DFT results

Ag2SnSe3 [Imm2]; r²SCAN; calculated Eg: 0.00 eV; vs experiment: Ag2SnSe3 (phase not stated): band gap = 0.81 eV (293 K, photoelectric measurements)
Zr2AgCu [P4/mmm]; PBEsol; Debye temperature ΘD from the average sound velocity: 292.8 K
Ba2InO3F [P4/nmm]; SevenNet-l3i5 (machine-learned potential); cell volume per atom: 18.1 A^3/atom
rocksalt zinc selenide; LDA; DOS near EF (about ±0.2 eV): 0.352 states/eV per atom; Fermi velocity averaged over the Fermi surface: 5.223 10⁵ m/s; ΔE relative to the WZ phase: 253.6 meV/atom
YAlF6 [Fm-3m], biaxially strained by -3% in the (001) plane; r²SCAN (remark: without LO-TO splitting); top zone-centre optical mode: 732 cm⁻¹
tin tetrachloride (SnCl4) [P-43m]; HSE06+D3; calculated Eg: 4.81 eV
WRh3 [I4/mmm], under 5 GPa; PBEsol; lowest q = 0 optical phonon frequency ν_opt (minus sign if imaginary): 132.8 cm⁻¹
Rh2GeSb [Pmc21]; HISS+SOC; DOS near EF (about ±0.2 eV): 0.109 states/eV per atom
dicalcium cuprate (Ca2CuO3) [Immm]; PET-OMAD-S (machine-learned potential); polycrystalline shear modulus in the Voigt-Reuss-Hill approximation: 66.96 GPa; Hill-averaged Young's modulus: 169.1 GPa; VRH Poisson's ratio: 0.263; polycrystalline longitudinal elastic wave velocity vl: 6.925 km/s; speed of sound (shear waves, polycrystal): 3.928 km/s; Debye temperature ΘD from the average sound velocity: 564.4 K; vs experiment: Debye temperature = 521 K (single crystal, calorimetric, heat capacity)
TlCu2InCl6 [R-3], under 2 GPa; r²SCAN; cell volume per atom: 24.9 A^3/atom
ordered PtS1.5Te0.5 [P3m1]; rev-vdW-DF2; E_f: -0.43 eV per atom
Hf6CNO [P312], [1-100] axis strained uniaxially by -3%; r²SCAN; DOS near EF (about ±0.2 eV): 0.610 states/eV per atom; energy relative to the unstrained structure: 12.49 meV/atom; uniaxial tensile stress (negative in compression): -8.474 GPa
MgAg2SiS4 [I-42m]; LDA; bulk elastic modulus: 75 GPa
CoIr3Sb4Te4 [R3], biaxially strained by +2.4% in the (0001) plane; PET-OMat-S (machine-learned potential); energy relative to the unstrained structure: 16.61 meV/atom; average in-plane stress (tensile positive): 4.736 GPa
ordered In0.75Ga0.25Se0.75S0.25 [Cm], under 4 GPa; r2SCAN+D3(BJ); lowest q = 0 optical phonon frequency ν_opt (minus sign if imaginary): 45.17 cm⁻¹
RbKCaSnO4 [P2/m], biaxially strained by +1.5% in the (001) plane; PBEsol+D3; energy relative to the unstrained structure: 4.174 meV/atom; average in-plane stress (tensile positive): 2.894 GPa
Sc2AsSe [P63/mmc], in the Sc2AsTe lattice; MN15-L; DOS near EF (about ±0.2 eV): 0.516 states/eV per atom
LaPdCu2 [R3m]; AM05; cell volume per atom: 18.6 A^3/atom
Ni5GeGa [P4/mmm]; PET-OMat-S (machine-learned potential); bulk elastic modulus: 158 GPa
ordered Ba1.5Sr0.5GeSe4 [Pm]; r²SCAN; mean interatomic distance between barium and its 11 nearest neighbouring atoms: 3.602 angstrom; mean interatomic distance between strontium and its 11 nearest neighbouring atoms: 3.512 angstrom
TiV2Mn3 [P4/mmm]; PET-OMat-S (machine-learned potential); polycrystalline shear modulus in the Voigt-Reuss-Hill approximation: 91.46 GPa; Hill-averaged Young's modulus: 238.0 GPa; C11: 388.3 GPa; C12: 107.2 GPa; C13: 105.5 GPa; C33: 382.1 GPa
ordered In0.5Ga0.5Br3 [C2]; HSE06+D3(BJ); lowest q = 0 optical phonon frequency ν_opt (minus sign if imaginary): 58.88 cm⁻¹
Cu2HgGeSe2Te2 [Fmm2]; PBEsol (remark: without LO-TO splitting); top zone-centre optical mode: 238 cm⁻¹
Co2Ni2GeTi [P4mm]; PBEsol; lowest q = 0 optical phonon frequency ν_opt (minus sign if imaginary): 79.54 cm⁻¹